YInGa2O6 (yttrium indium gallium oxide) in P-3m1, trigonal, cell parameters taken from ScInGa2O6 | PBE0 | calculated band gap: 4.75 eV
Be3ZnO4 (beryllium zinc oxide) in Amm2, orthorhombic, +2.25% strain applied along the [010] axis | DFT-PBEsol | hole mass (harmonic mean over directions): 1.293 m_e
Co3Hf3Ge2Si in P-6, hexagonal | SevenNet-0 (machine-learned potential) | bulk modulus: 164 GPa
Zr2Cr3Fe in Amm2 | DFT-PBE | volume: 14.8 Å³/atom
Au2Cs2I3Cl3 in Fmm2, orthorhombic | SCAN | calculated smallest direct gap: 1.270 eV
TaHf5C4Si2 in P-3m1 | PET-OMat-S (machine-learned potential) | lowest optical phonon at the zone centre (negative if imaginary): 46.82 cm⁻¹
β-quartz SiO2, -1.5% equibiaxial strain in (10-10) | DFT-PBEsol | calculated smallest direct gap: 5.793 eV; vs measured: unstrained SiO2 (P42/mnm): optical gap = 8.75 eV (single crystal, 290 K, optical absorption threshold)
CoO (cobalt oxide) in P4_2/mmc, tetragonal, cell parameters taken from PdO | DFT-PBEsol | density of states within about 0.2 eV of the Fermi level: 1.996 states/eV per atom | mean Fermi velocity: 0.940 10⁵ m/s | spin polarisation near the Fermi level: -71.94 % | largest spin moment on one atom: 1.214 μB; vs measured: unstrained CoO (NaCl type, Fm-3m): ordered moment = 3.8 μB (for Co, extrapolated to 0 K)